DFT results

When the (101) surface of Ru2CoAl2 in I4/mmm (9.0 Å film) is calculated with DFT (r2SCAN), the surface energy is 2.68 J/m2.
When the Te_Se defect (site 1 of 4) in TiZr2TaSe8 in C2/m (1 in 16) is calculated with rVV10, the substitution energy is 0.62 eV.
When a (100) slab of Cs2AuH5 in I4mm (9.3 Å film) is calculated with DFT (r2SCAN), the surface energy is 0.16 J/m2.
When a (11-20) slab of Cs2FeF6 in P-3m1 (6.1 Å film) is calculated with hybrid DFT (HSE06), the theoretical band gap is 2.59 eV.
We ran DFT (r2SCAN) on ordered Hf0.25Zr0.75PdGe in Pm and found that its shear modulus (Hill average) is 82.40 GPa, its Young's modulus (Hill average) is 211.4 GPa, its energy of mixing from ZrPdGe and HfPdGe in the Pnma structure is -0.044 meV/atom, its Poisson's ratio (Hill average) is 0.283, its longitudinal speed of sound in a polycrystal is 5.354 km/s and its transverse speed of sound in a polycrystal is 2.947 km/s.
We ran DFT-PBEsol on a (10-10) slab of UIrAl in P-62m (11.8 Å film) and found that its magnetic moment is 0.62 μB/atom.
We ran optPBE-vdW on the (010) surface of Y6RhZn5 in Cmmm (14.8 Å film) and found that its density of states within about 0.2 eV of the Fermi level is 0.786 states/eV per atom.
We ran rVV10 on a freestanding sheet of TiSn2Pt2Se10 in C2/m (1 layer) and found that its ionization potential is 5.67 eV.
We ran DFT-PBEsol on the neutral Ta_As defect (8-fold site) in TaAs2 (tantalum diarsenide) in C2/m (36-atom cell, Ta-rich) and found that its formation energy is 2.48 eV.
When a neutral La vacancy in LaScO3 in P-6m2 (45-atom cell) is calculated with hybrid DFT (HSE06), the theoretical widest gap near the Fermi level is 2.801 eV, the theoretical gap between filled and empty levels is 0.000 eV, the net spin moment of the cell is 3 μB and the largest spin moment on one atom is 0.166 μB. When undoped LaScO3 (Pnma) is measured, the band gap is 6.0 eV (onset of optical conductivity).
When the neutral Si_Mn defect in YMnVSi2 in I-4m2 (25-atom cell) is calculated with DFT (r2SCAN) (remark: doubtful), the density of states within about 0.4 eV of the Fermi level is 0.448 states/eV per atom, the spin polarisation near the Fermi level is -12.43 %, the net spin moment of the cell is 2.862 μB and the largest spin moment on one atom is 3.227 μB.
When the S_Cl defect (site 2 of 4) in Sc5CCl8 in C2/m (1 in 16) is calculated with hybrid DFT (HSE06), the substitution energy is 0.17 eV.
We ran TM on Ca2MgPd3As4 in P-4m2 and found that its density of states within about 0.4 eV of the Fermi level is 0.364 states/eV per atom.
We ran DFT (LDA) on a (100) slab of ordered Hf0.5Zr0.5Zn2 in Immm (8.5 Å film) and found that its work function is 4.65 eV.
When the Sn_Mo defect in MoN (molybdenum mononitride) in P3m1 (1 in 18) is calculated with r2SCAN+SOC, the density of states within about 0.4 eV of the Fermi level is 0.538 states/eV per atom.
When a (010) slab of HfO2 (hafnium oxide) in C2/m (11.8 Å film) is calculated with hybrid DFT (HSE06), the electron affinity is 2.10 eV. As measured, HfO2 (phase not stated) has an electron affinity of 2.7 eV.